Calculations on Ga₄PAs₂Sb in Pmm2, #25 with DFT-PBEsol yield an isotropic shear modulus μ (Hill approximation) of 41.66 GPa, a polycrystalline Young's modulus (Hill) of 103.7 GPa, a Poisson's ratio from the Hill-averaged bulk and shear moduli of 0.244, an empirical Vickers hardness estimate of 6.291 GPa and a longitudinal acoustic velocity (polycrystalline average) of 4.876 km/s.
Calculations on CdBe₂Ge₂ in P4/nmm, #129 with PET-MAD-S 1.6 (machine-learned potential) yield a lowest zone-center optical phonon frequency (negative if imaginary) of -56.30 cm-1.
With DFT (LDA), we obtain for CoPtNiAl3 in Amm2 a net magnetic moment μ of 0.02 μB per atom.
With rVV10, we obtain for TaSnSe₄ in P-6m2, #187 a formation energy per atom of -0.35 eV per atom.
Calculations on CoNi4Si10 in R-3m (-0.75% uniaxial strain along [0001]) with MACE-MPA-0 (machine-learned potential) yield an average volume per atom of 13.3 Å^3/atom.
Calculations on HfZrS3Se in P3m1 with r2SCAN+rVV10 yield an average volume per atom of 23.2 Å^3/atom.
With GFN1-xTB (tight binding), we obtain for hcp Ag in P63/mmc a lowest zone-center optical phonon frequency (negative if imaginary) of 65.78 cm-1.
With PBE0, we obtain for In₃GaAlAs₅ in R3m, #160 (cell parameters taken from In₃GaAlP₅) a theoretical smallest direct gap of 1.809 eV.
With PET-MAD-S 1.6 (machine-learned potential), we obtain for Hf4Zr4C3N5 in Cm an isotropic shear modulus μ (Hill approximation) of 153.5 GPa, a polycrystalline Young's modulus (Hill) of 370.1 GPa, a Poisson's ratio from the Hill-averaged bulk and shear moduli of 0.205, a longitudinal acoustic velocity (polycrystalline average) of 6.420 km/s, a polycrystalline transverse sound velocity of 3.910 km/s and a Debye temperature from elastic wave velocities of 557.9 K.
With rSCAN, we obtain for Ti₂Si₃C₅ in R3m, #160 (under biaxial strain of -2.4% in the (0001) plane) a harmonic average of the effective mass of holes over crystal directions of 0.733 m0.
With HSE06@PBE, we obtain for Pb3SO6 in Cmcm a theoretical VBM–CBM gap of 3.84 eV.
With LAK, we obtain for Pb₂Si in Imm2, #44 (uniaxial [100] strain of +0.75%) a density of states N(E) averaged over approximately EF ± 0.2 eV of 0.193 states/eV per atom, a strain-induced change in total energy of 0.147 meV/atom and a uniaxial stress σ (positive in tension) of 0.254 GPa.
Calculations on fluorite-type nickel disilicide with rSCAN yield an average volume per atom of 13.0 Å^3/atom. In experiments on it, the volume is 13.17 Å³/atom (diffraction).
With PBE+U, we obtain for NaBaFeF₆ in P-31c, #163 a formation energy per atom of -3.31 eV per atom.
With DFT-PBEsol, we obtain for Ti₅CN₄ in R-3m, #166 (under biaxial strain of +1% in the (0001) plane) a density of states N(E) averaged over approximately EF ± 0.2 eV of 0.382 states/eV per atom, a strain-induced change in total energy of 3.352 meV/atom and a half-trace of the in-plane stress tensor (compression negative) of 5.730 GPa.
With MACE-MPA-0 (machine-learned potential), we obtain for PZT 50/50 (Pb₂ZrTiO₆) in Imm2, #44 an average volume per atom of 14.1 Å^3/atom.
With PW91, we obtain for a sheet of GeBiInTe₄ (uniaxial strain of +2.4% parallel to the shortest primitive vector) (remark: doubtful) a work function Φ of 5.02 eV.
Calculations on TaWNi₆ in P-6m2, #187 with DFT-r2SCAN yield a cell length a of 5.055 Å, a cell parameter along the c axis of 4.272 Å, a D_calc of 12.59 g/cc, a mean NN distance of 2.505 Å, a shortest Ni–X distance (X in the first shell) of 2.468 Å and a largest Ni–ligand distance in the first coordination shell of 2.606 Å.
With DFT-r2SCAN, we obtain for Ga₂AlAs₃ in I-4m2, #119 a longitudinal acoustic velocity (polycrystalline average) of 5.348 km/s, a polycrystalline transverse sound velocity of 3.135 km/s and a Debye temperature from elastic wave velocities of 365.0 K.
With PET-OMat-S (machine-learned potential), we obtain for CoCuAl₂ in P4/mmm, #123 a bulk modulus of 140 GPa.
With PBE+SOC, we obtain for GeSiO₄ in F-43m, #216 (at 5 GPa) a conduction-band effective mass of 0.51 m0.
With DFT-r2SCAN, we obtain for pyrite iron disulfide an isotropic shear modulus μ (Hill approximation) of 144.7 GPa, a polycrystalline Young's modulus (Hill) of 331.4 GPa, a C11 of 406.8 GPa, a C12 of 30.17 GPa and a C44 of 121.2 GPa. As measured, FeS2 (Pa-3) has a shear modulus of 125.7 GPa (pyrite, single crystal, 298 K), a Young's modulus of 286.8 GPa (pyrite, 298 K, average value), a C11 of 381.8 GPa (single crystal, 300 K), a C12 of 31 GPa (single crystal, 300 K) and a C44 of 105.2 GPa (pyrite, single crystal, 298 K).
With optB88-vdW, we obtain for SnBiSbS₄ in I-4m2, #119 (at 1 GPa) an average volume per atom of 26.2 Å^3/atom.
Calculations on a sheet of InGaSSe (+0.5% biaxial strain in its plane) with GLLB-SC yield a conduction-band effective mass of 0.23 m0.
Calculations on ScN in P63mc (on the lattice of InN) with DFT-PBEsol yield a bulk modulus of 101 GPa. Measurements on ScN (Fm-3m) find a bulk modulus of 221 GPa (powder, synchrotron XRD in a diamond anvil cell to 53.9 GPa).
Calculations on 1T-palladium ditelluride (cell parameters taken from NiTe₂) with LAK yield a theoretical VBM–CBM gap of 0.00 eV. In the lab, unstrained PdTe2 (P-3m1) shows a band gap of 0 eV (a metal, no gap).
Calculations on Ru2Co3Al5 in P-6m2 with SevenNet-0 (machine-learned potential) yield an average volume per atom of 14.1 Å^3/atom.
With DFT-PBE, we obtain for TiV₃O₈ in Immm, #71 a net magnetic moment μ of 0.25 μB per atom.
Calculations on CdZnO₂ in P3m1, #156 (cell parameters taken from MgZnO₂) with DFT (LDA) yield a lowest zone-center optical phonon frequency (negative if imaginary) of -29.10 cm-1.
With r2SCAN+D3(BJ), we obtain for Sb2S3 in R-3m a theoretical VBM–CBM gap of 0.36 eV. As measured, Sb2S3 (Pnma) has a band gap of 1.7 eV (0 K).
With WC, we obtain for LaLuY2O6 in Pm (-3% uniaxial strain along [010]) (remark: doubtful) a harmonic average of the effective mass of holes over crystal directions of 1.082 m0.
Calculations on cubic potassium hexachlorotellurate (at 4 GPa) with DFT-PBE yield a conduction-band effective mass of 0.45 m0.